DFT results

PET-OMAD-S (machine-learned potential) run on trigonal InAl2P2N [P3m1, no. 156] finished: elastic tensor component C44 = 34.36 GPa, Poisson's ratio (Hill) = 0.304, hardness (Vickers, empirical estimate) = 6.351 GPa, longitudinal wave speed c_L in a polycrystal = 6.395 km/s, v_t (polycrystal) = 3.395 km/s, Debye temperature from elastic constants = 426.6 K
GGA-PBEsol run on tetragonal niobium monophosphide (NbP) [I41md, no. 109], at 6 GPa finished: elastic tensor component C44 = 115.0 GPa, Poisson's ratio (Hill) = 0.275, longitudinal wave speed c_L in a polycrystal = 7.552 km/s, v_t (polycrystal) = 4.206 km/s, Debye temperature from elastic constants = 564.1 K [expt.: NbP (tetragonal non-centrosymmetric, I41md) at ambient pressure: C44 109 GPa (single crystal, 77 K, ultrasound pulse-echo)]
GGA-PBE run on rhombohedral silver indium diselenide (AgInSe2) [R-3m, no. 166] finished: elastic tensor component C44 = -8.53 GPa
DFT-LDA run on cubic Mo3Ni [Pm-3m, no. 221] finished: elastic tensor component C44 = 156.9 GPa, Poisson's ratio (Hill) = 0.351, longitudinal wave speed c_L in a polycrystal = 6.197 km/s, v_t (polycrystal) = 2.973 km/s, Debye temperature from elastic constants = 415.6 K
GGA-PBEsol run on hexagonal TiTaAg2 [P-6m2, no. 187] finished: elastic tensor component C44 = 42.15 GPa, isotropically averaged Drude plasma energy = 4.498 eV, in-plane Drude plasma frequency = 4.678 eV, c-axis Drude plasma frequency = 4.117 eV, bulk resistivity × MFP, directional mean = 11.65 10⁻¹⁶ Ω m², basal-plane ρλ = 10.55 10⁻¹⁶ Ω m²
r2SCAN meta-GGA run on B2 cobalt monoaluminide finished: elastic tensor component C44 = 163.3 GPa, Poisson's ratio (Hill) = 0.225, longitudinal wave speed c_L in a polycrystal = 7.702 km/s, v_t (polycrystal) = 4.588 km/s, Debye temperature from elastic constants = 674.7 K [expt.: Debye temperature 630 K (calorimetric, adiabatic low-temperature calorimetry)]
SevenNet-l3i5 (machine-learned potential) run on rhombohedral CdCSe3 [R-3c, no. 167] (remark: doubtful: it relaxed to a cell whose proportions differ from the given one's by over 8%) finished: elastic tensor component C44 = 3.81 GPa, Poisson's ratio (Hill) = 0.429, longitudinal wave speed c_L in a polycrystal = 2.853 km/s, v_t (polycrystal) = 1.003 km/s, Debye temperature from elastic constants = 116.4 K
GGA-PBEsol run on InB2N2P [I-4m2] finished: elastic tensor component C44 = 128.2 GPa, Poisson's ratio (Hill) = 0.241, hardness (Vickers, empirical estimate) = 17.83 GPa, longitudinal wave speed c_L in a polycrystal = 8.261 km/s, v_t (polycrystal) = 4.826 km/s, Debye temperature from elastic constants = 723.9 K
PET-OMat-S (machine-learned potential) run on trigonal GaB2N2P [P3m1, no. 156] finished: elastic tensor component C44 = 33.61 GPa, Poisson's ratio (Hill) = 0.366, hardness (Vickers, empirical estimate) = 8.056 GPa, longitudinal wave speed c_L in a polycrystal = 7.734 km/s, v_t (polycrystal) = 3.559 km/s, Debye temperature from elastic constants = 556.4 K
PET-MAD-S 1.6 (machine-learned potential) run on RbN3 [P4/mmm] finished: elastic tensor component C44 = 2.96 GPa, Poisson's ratio (Hill) = 0.340
DFT-LDA run on TiPdGe [F-43m] finished: elastic tensor component C44 = 81.59 GPa, Poisson's ratio (Hill) = 0.339, longitudinal wave speed c_L in a polycrystal = 5.620 km/s, v_t (polycrystal) = 2.772 km/s, Debye temperature from elastic constants = 363.7 K
PET-OMAD-S (machine-learned potential) run on tetragonal SrZnSbF [P4/nmm, no. 129] finished: elastic tensor component C44 = 18.94 GPa, Poisson's ratio (Hill) = 0.327
GGA-PBEsol run on trigonal ordered Ge0.75Si0.25 [P3m1, no. 156], ε_biax = -3% in the (0001) plane finished: elastic tensor component C44 = 39.64 GPa, strain energy per atom = 24.32 meV atom⁻¹, mean in-plane stress (negative in compression) = -6.249 GPa, Poisson's ratio (Hill) = 0.264, longitudinal wave speed c_L in a polycrystal = 5.749 km/s, v_t (polycrystal) = 3.255 km/s
PET-OMAD-S (machine-learned potential) run on chalcopyrite ZnSnP2 [I-42d] finished: elastic tensor component C44 = 48.07 GPa, Poisson's ratio (Hill) = 0.281, longitudinal wave speed c_L in a polycrystal = 5.073 km/s, v_t (polycrystal) = 2.800 km/s, Debye temperature from elastic constants = 330.1 K [expt.: Debye temperature 352 K (chalcopyrite)]
PET-OMat-S (machine-learned potential) run on hcp Cd [P63/mmc] finished: elastic tensor component C44 = 7.92 GPa, Poisson's ratio (Hill) = 0.408, longitudinal wave speed c_L in a polycrystal = 2.513 km/s, v_t (polycrystal) = 0.989 km/s, Debye temperature from elastic constants = 117.9 K [expt.: C44 20 GPa (single crystal), Poisson's ratio 0.29 (hcp), longitudinal speed of sound 2.78 km/s (293 K), transverse speed of sound 1.5 km/s (polycrystal, 293 K), Debye temperature 168 K (from elastic constants)]
GGA-PBEsol run on cubic nickel monohydride (NiH) [Fm-3m, no. 225] finished: elastic tensor component C44 = 83.22 GPa, Poisson's ratio (Hill) = 0.346, longitudinal wave speed c_L in a polycrystal = 6.372 km/s, v_t (polycrystal) = 3.091 km/s, Debye temperature from elastic constants = 563.4 K [expt.: Debye temperature 366 K]
GGA-PBEsol run on cubic zirconium monocarbide finished: elastic tensor component C44 = 156.4 GPa, Poisson's ratio (Hill) = 0.208, longitudinal wave speed c_L in a polycrystal = 8.319 km/s, v_t (polycrystal) = 5.051 km/s, Debye temperature from elastic constants = 711.4 K [expt.: C44 160 GPa (rock salt (B1)), Poisson's ratio 0.192, longitudinal speed of sound 8.24 km/s (298 K), Debye temperature 617 K (NaCl type, 298 K, diffraction, X-ray Debye-Waller factors)]
GGA-PBEsol run on aluminium (Al) finished: elastic tensor component C44 = 38.97 GPa, Poisson's ratio (Hill) = 0.317, longitudinal wave speed c_L in a polycrystal = 6.839 km/s, v_t (polycrystal) = 3.544 km/s, Debye temperature from elastic constants = 467.0 K [expt.: C44 28 GPa (single crystal, 300 K), Poisson's ratio 0.34, longitudinal speed of sound 6.35 km/s (commercial purity 1100-O), transverse speed of sound 3.04 km/s (polycrystal, 295 K), Debye temperature 394 K (moderate-temperature value)]
SevenNet-0 (machine-learned potential) run on trigonal RuAgCu2 [P3m1, no. 156] finished: elastic tensor component C44 = 12.84 GPa, Poisson's ratio (Hill) = 0.405, longitudinal wave speed c_L in a polycrystal = 3.877 km/s, v_t (polycrystal) = 1.547 km/s, Debye temperature from elastic constants = 216.3 K
PET-OMAD-S (machine-learned potential) run on tetragonal RbLiSe [P4/nmm, no. 129] finished: elastic tensor component C44 = 11.75 GPa, Poisson's ratio (Hill) = 0.238, longitudinal wave speed c_L in a polycrystal = 3.386 km/s, v_t (polycrystal) = 1.984 km/s, Debye temperature from elastic constants = 221.7 K
GGA-PBEsol run on cubic CoCuAl2 [Fm-3m, no. 225] finished: elastic tensor component C44 = 120.4 GPa, isotropically averaged Drude plasma energy = 6.204 eV, bulk resistivity × MFP, directional mean = 7.895 10⁻¹⁶ Ω m², Poisson's ratio (Hill) = 0.310, longitudinal wave speed c_L in a polycrystal = 6.475 km/s, v_t (polycrystal) = 3.395 km/s
PET-MAD-S 1.6 (machine-learned potential) run on tetragonal NbAlC [P4/nmm, no. 129] (remark: doubtful: the cell is unstable against strain in DFT) finished: elastic tensor component C44 = 79.71 GPa, Poisson's ratio (Hill) = 0.298, longitudinal wave speed c_L in a polycrystal = 7.353 km/s, v_t (polycrystal) = 3.946 km/s, Debye temperature from elastic constants = 561.1 K
GGA-PBEsol run on B2 NiGa [Pm-3m] finished: elastic tensor component C44 = 95.65 GPa, Poisson's ratio (Hill) = 0.374
EAM (force field) run on tetragonal AgMo3 [P4/mmm, no. 123] (remark: doubtful: it relaxed to a cell whose proportions differ from the given one's by over 8%) finished: elastic tensor component C44 = 103.0 GPa, Poisson's ratio (Hill) = 0.305, longitudinal wave speed c_L in a polycrystal = 5.747 km/s, v_t (polycrystal) = 3.046 km/s, Debye temperature from elastic constants = 400.6 K